Calculated properties

compound; symmetry; case; method; remark; result; observed
tetragonal ZrTiAl2; #123; -; PBEsol+DMFT; -; "largest persistent d-electron local moment in the paramagnet 0.313 μB; largest instantaneous d-electron local moment 1.651 μB; QP mass enhancement 1.208"; -
rhombohedral BeCd4S2Se3; #160; -; DFT-r2SCAN; -; "volumetric mass density 5.010 g/cm3; average distance from each atom to its closest neighbor 2.475 angstrom; unit-cell edge length a 4.114 angstrom; c 51.53 angstrom; avg. NN distance at the Be site (4 neighbors) 2.375 angstrom"; -
orthorhombic Cu2SiS3; #44; -2.25% biaxial strain parallel to (010), zero out-of-plane strain; DFT-PBEsol; -; computed smallest valence-to-conduction band gap at the same k-point 0.313 eV; unstrained Cu2SiS3 (Cc): band gap = 2.56 eV (powder)
anatase TiO2; -; applied [001]–[100] shear of +1.5%; r2SCAN+D3(BJ)-ATM; without LO-TO splitting; top zone-centre optical mode 636 cm⁻¹; unstrained TiO2 (anatase, I41/amd): highest zone-centre phonon = 639 cm⁻¹ (powder, Raman)
Ga5P4Sb; I-4m2; on the lattice of Ga5As4Sb; GFN1-xTB (tight binding); -; minimum optical phonon frequency ω_min at the Γ point (imaginary modes negative) 43.88 cm⁻¹; -
Ag2Si; Immm; -; DFT-PBEsol; -; "N(E) within ~0.2 eV of EF 0.276 states/eV per atom; mean Fermi velocity ⟨vF⟩ 9.179 10⁵ m/s; Hill shear modulus 21.80 GPa; isotropic Young's modulus in the Voigt–Reuss–Hill (VRH) scheme 61.54 GPa; Poisson's ratio νH in the Hill approximation 0.411; longitudinal sound velocity vl (polycrystalline) 4.146 km s⁻¹"; -
Bi2Te3-type In2Te3; -; +4.5% strain along [11-20], no Poisson relaxation; HSE06+D3(BJ); -; computed bandgap 0.00 eV; unstrained In2Te3 (F-43m): band gap = 1.04 eV (298 K, indirect)
monoclinic MgV2O6; #12; P = 16 GPa; GLLB-SC; -; computed bandgap 4.01 eV; -
2-MnP4; P-1; -; SevenNet-l3i5 (machine-learned potential); -; formation energy per atom -0.40 eV/atom; -
monoclinic In4Al2NAs5; #6; -; MACE-MPA-0 (machine-learned potential); -; average volume per atom 24.7 Å3/atom; -
hexagonal Sc2GeS; #194; -; DFT-PBEsol; -; computed bandgap 0.00 eV; -
trigonal Ti2CN; #156; -; DFT-r2SCAN; -; formation energy per atom -1.53 eV/atom; -